Simulation summary

[DFT (PBEsol)] hexagonal-diamond germanium (P63/mmc), +2.4% (0001) biaxial strain: V/N = 23.8 Å3/atom [expt.: unstrained Ge (Fd-3m): volume = 22.64 Å³/atom (298 K, diffraction)]
[r2SCAN+rVV10] SnPtSeS2 (C2/m), -1.5% (010) biaxial strain: V/N = 23.9 Å3/atom
[DFT-LDA] ordered In1.5Ga0.5NSb (Cm): V/N = 21.6 Å3/atom
[DFT (PBEsol)] HfNbSnC (hafnium niobium tin carbide) (P-3m1): V/N = 16.2 Å3/atom
[DFT (PBEsol)] Sr-Ba-In compound Sr2BaIn (P4mm): V/N = 44.1 Å3/atom
[r2SCAN meta-GGA] Cs-Na-Au compound CsNa2Au3 (P4/mmm): V/N = 26.3 Å3/atom
[HSE06 hybrid DFT] HfNb3N4 (hafnium niobium nitride) (I4/mmm): V/N = 10.8 Å3/atom
[LDA+SOC] C3IN (P21/m), at p = 1.5 GPa: V/N = 17.1 Å3/atom
[CHGNet 0.3.0 (machine-learned potential)] stannite Cu2ZnGeS4 (I-42m), -0.5% biaxial strain in the (001) plane: V/N = 19.0 Å3/atom
[HSE06+D3(BJ)] ordered Ta3Te1.5S0.5 (Amm2), under uniaxial strain of -2% in the [010] direction: V/N = 19.6 Å3/atom
[HSE06 hybrid DFT] famatinite Cu3SbS4 (I-42m), under uniaxial strain of -1% in the [100] direction: V/N = 19.7 Å3/atom [expt.: unstrained Cu3SbS4 (I-42m): volume = 19.49 Å³/atom (diffraction)]
[HSE03] hexagonal zirconium monoxide: V/N = 12.7 Å3/atom [expt.: ZrO (Fm-3m): volume = 12.33 Å³/atom (diffraction)]
[DFT (PBEsol)] L12 Mn3Ge (Pm-3m), -2% biaxial strain in the (001) plane: V/N = 11.5 Å3/atom
[DFT-LDA] SrRbCO3F (P-6m2), -1% (10-10) biaxial strain: V/N = 15.3 Å3/atom [expt.: unstrained SrRbCO3F (P-6m2): volume = 16.65 Å³/atom (293 K, diffraction)]
[rVV10] LiNCO (Cmcm): V/N = 10.8 Å3/atom
[DFT (PBEsol)] FeCo2Sb (iron cobalt antimonide) (I4/mmm): V/N = 12.6 Å3/atom
[DFT (PBEsol)] AlIn2NSb2 (P3m1): V/N = 25.5 Å3/atom
[DFT (PBEsol)] Pb7S2Se2Te3 (R-3m): V/N = 29.6 Å3/atom
[r2SCAN meta-GGA] HfZrZnIn (I4/mmm): V/N = 19.8 Å3/atom
[PET-MAD-S 1.6 (machine-learned potential)] Ca2HgZnS4 (R3m): V/N = 26.7 Å3/atom
[DFT (PBEsol)] Ba3SrNb2O9 (barium strontium niobium oxide) (P-3m1): V/N = 15.5 Å3/atom [expt.: Ba3SrNb2O9 (P63/mmc): volume = 16.33 Å³/atom (diffraction)]
[PET-OMat-S (machine-learned potential)] Hf2Ge (hafnium germanide) (I4/mcm), under uniaxial strain of +3% in the [100] direction: V/N = 19.7 Å3/atom
[HSE06 hybrid DFT] BaSnF4 (barium tetrafluorostannate) (Amm2): V/N = 19.4 Å3/atom
[r2SCAN meta-GGA] LuTaO4 (Cmc21): V/N = 13.1 Å3/atom [expt.: LuTaO4 (P2/c): volume = 11.92 Å³/atom (diffraction)]